DFT results

Crystal; Space group; Case; lab value; Method; Result
MnNi3; No. 194; Fe replacing Mn (Fe_Mn), 1 in 6; -; r2SCAN; "lattice constant a 5.022 angstrom; unit cell dimension c 4.087 angstrom; avg. dopant–NN distance (12 neighbors) 2.502 angstrom; relative change in volume per atom -0.846 %"
Ti3Ru2Cu; No. 123; -; -; r2SCAN; "lattice constant a 3.065 angstrom; unit cell dimension c 9.178 angstrom"
YIrSi3; I4mm; Ge substituting for Si (5-fold site), 1 in 15; -; r2SCAN; "lattice constant a 4.184 angstrom; unit cell dimension c 9.809 angstrom; avg. dopant–NN distance (5 neighbors) 2.586 angstrom; relative change in volume per atom 0.766 %"
TaMn2Si; No. 225; Zn replacing Si (Zn_Si), 1 in 8; -; PBEsol; "lattice constant a 5.821 angstrom; avg. dopant–NN distance (8 neighbors) 2.564 angstrom; relative change in volume per atom 0.651 %"
LiSrBO3; No. 14; Ge replacing B (Ge_B), 1 in 4; -; HSE06; "lattice constant a 6.714 angstrom; b 6.860 angstrom; unit cell dimension c 7.825 angstrom; avg. dopant–NN distance (3 neighbors) 1.750 angstrom; relative change in volume per atom 6.267 %"
Lu2Si2O7; C2/m; S substituting for O (site 3 of 3), 1 in 28; -; HSE06; "lattice constant a 6.796 angstrom; b 9.027 angstrom; unit cell dimension c 4.739 angstrom; mean distance between the dopant and the closest atom 2.061 angstrom; relative change in volume per atom 2.227 %"
Mg4Ag3Al; No. 123; -; -; r2SCAN; "lattice constant a 3.367 angstrom; unit cell dimension c 12.87 angstrom; ρ_calc 5.095 g/cm^3; average nearest-neighbor distance 2.858 angstrom; average distance from Al to its 8 nearest neighbors 2.898 angstrom"
NbTe4 (niobium tetratelluride); No. 15; -; -; PBEsol; "lattice constant a 9.182 angstrom; b 9.202 angstrom; unit cell dimension c 6.780 angstrom"
Sc3In2Al2N7; R3m; O substituting for N (site 7 of 7), 3.57% O; -; r2SCAN; "lattice constant a 3.129 angstrom; unit cell dimension c 53.69 angstrom; avg. dopant–NN distance (6 neighbors) 2.295 angstrom; relative change in volume per atom -0.027 %"
Ti4SiN2; No. 63; -; -; r2SCAN; "lattice constant a 3.146 angstrom; b 10.14 angstrom; unit cell dimension c 10.61 angstrom"
MgB4 (magnesium tetraboride); No. 62; -; a = 5.464, b = 4.428, c = 7.472 Å (diffraction, on the paper's own axes), density = 2.495 g/cm³ (pycnometry); r2SCAN; "lattice constant a 5.487 angstrom; b 4.379 angstrom; unit cell dimension c 7.384 angstrom; ρ_calc 2.529 g/cm^3; average nearest-neighbor distance 1.834 angstrom; average distance from Mg to its 11 nearest neighbors 2.564 angstrom"
TiBi2; No. 70; -; a = 5.765, b = 10.316, c = 19.488 Å (single crystal, 298 K, single-crystal X-ray diffraction, on the paper's own axes); r2SCAN; "lattice constant a 5.796 angstrom; b 10.24 angstrom; unit cell dimension c 19.65 angstrom; ρ_calc 10.61 g/cm^3; average nearest-neighbor distance 2.981 angstrom; closest atom–atom distance 2.942 angstrom"
NbVRu2; No. 123; -; -; r2SCAN; "lattice constant a 2.929 angstrom; unit cell dimension c 6.800 angstrom"
ScHfZr6; No. 187; Ta replacing Zr (Ta_Zr) (site 1 of 2), 1 in 18; -; r2SCAN; "lattice constant a 6.462 angstrom; unit cell dimension c 5.102 angstrom; avg. dopant–NN distance (12 neighbors) 3.155 angstrom; relative change in volume per atom -1.242 %"
LaAu4ZnAl2; R-3m; Ga substituting for Zn, 1 in 4; -; r2SCAN; "lattice constant a 4.398 angstrom; unit cell dimension c 27.72 angstrom; avg. dopant–NN distance (8 neighbors) 2.716 angstrom; relative change in volume per atom 0.346 %"
Pt3Se4Te2; No. 146; As replacing Te (As_Te) (site 2 of 2), 1 in 8; -; r2SCAN+D3(BJ); "lattice constant a 6.641 angstrom; unit cell dimension c 15.32 angstrom; avg. dopant–NN distance (3 neighbors) 2.508 angstrom; relative change in volume per atom -1.647 %"
SnGe2Si4; No. 44; -; -; r2SCAN; "lattice constant a 4.000 angstrom; b 4.005 angstrom; unit cell dimension c 39.77 angstrom"
gamma-molybdenum monocarbide; No. 187; Si replacing Mo (Si_Mo), 1 in 18; -; PBEsol; "lattice constant a 2.889 angstrom; unit cell dimension c 2.798 angstrom; avg. dopant–NN distance (6 neighbors) 2.197 angstrom; relative change in volume per atom -0.461 %"
NbSeTe; No. 160; -; -; r2SCAN+D3(BJ); "lattice constant a 3.573 angstrom; unit cell dimension c 19.89 angstrom; ρ_calc 6.787 g/cm^3; average nearest-neighbor distance 2.663 angstrom; mean interlayer distance 6.629 angstrom"
HfNi2Si2; No. 139; Ru replacing Hf (Ru_Hf), 1 in 5; -; r2SCAN; "lattice constant a 3.647 angstrom; unit cell dimension c 9.847 angstrom; avg. dopant–NN distance (16 neighbors) 2.934 angstrom; relative change in volume per atom -1.842 %"
H2CuSeO5; No. 2; -; -; PBEsol; "lattice constant a 5.216 angstrom; b 5.523 angstrom; unit cell dimension c 7.574 angstrom"
RuPtCuAl6; No. 99; -; -; r2SCAN; "lattice constant a 4.288 angstrom; unit cell dimension c 8.229 angstrom; ρ_calc 5.724 g/cm^3; average nearest-neighbor distance 2.528 angstrom; average distance from Cu to its 10 nearest neighbors 2.566 angstrom"
La2Sn5; No. 10; K replacing La (K_La) (12-fold site), 1 in 8; -; PBEsol; "lattice constant a 4.619 angstrom; b 4.696 angstrom; unit cell dimension c 17.70 angstrom; avg. dopant–NN distance (12 neighbors) 3.334 angstrom; relative change in volume per atom 0.456 %"
Fe3Co2Ni7; No. 47; Au replacing Ni (Au_Ni) (site 4 of 4), 7.14% Au; -; PBEsol; "lattice constant a 3.488 angstrom; b 3.548 angstrom; unit cell dimension c 10.56 angstrom; avg. dopant–NN distance (12 neighbors) 2.532 angstrom; relative change in volume per atom 3.161 %"
FeRhS4; No. 14; -; -; r2SCAN; "lattice constant a 5.549 angstrom; b 5.549 angstrom; unit cell dimension c 5.547 angstrom; ρ_calc 5.580 g/cm^3; average nearest-neighbor distance 2.267 angstrom; angle β between the conventional lattice vectors a and c 90.22 degrees"
MnPt3Al2; No. 123; Ni replacing Pt (Ni_Pt) (next to 8 Al and 4 Pt), 1 in 12; -; r2SCAN; "lattice constant a 2.851 angstrom; unit cell dimension c 10.56 angstrom; avg. dopant–NN distance (12 neighbors) 2.691 angstrom; relative change in volume per atom -1.250 %"
VSe (vanadium monoselenide); No. 63; -; -; r2SCAN; "lattice constant a 3.843 angstrom; b 6.372 angstrom; unit cell dimension c 6.035 angstrom"
NaICl2; No. 194; -; -; r2SCAN; "lattice constant a 4.361 angstrom; unit cell dimension c 15.59 angstrom"
ordered CdS0.75Te0.25; No. 6; In replacing Cd (In_Cd) (site 2 of 4), 1 in 16; -; r2SCAN; "lattice constant a 6.985 angstrom; b 4.300 angstrom; unit cell dimension c 7.438 angstrom; avg. dopant–NN distance (4 neighbors) 2.599 angstrom; relative change in volume per atom 1.101 %"
BaVO2H; No. 47; -; -; PBEsol; "lattice constant a 3.914 angstrom; b 3.924 angstrom; unit cell dimension c 3.928 angstrom"
Pt4Cu3; No. 139; Ir replacing Pt (Ir_Pt) (site 1 of 2), 1 in 20; -; r2SCAN; "lattice constant a 2.744 angstrom; unit cell dimension c 25.42 angstrom; avg. dopant–NN distance (12 neighbors) 2.705 angstrom; relative change in volume per atom -0.197 %"
Sr2CuWO6; I4/m; -; a = 5.429, c = 8.415 Å (diffraction); r2SCAN; "lattice constant a 5.391 angstrom; unit cell dimension c 8.544 angstrom; ρ_calc 6.937 g/cm^3; average nearest-neighbor distance 2.066 angstrom; closest atom–atom distance 1.916 angstrom"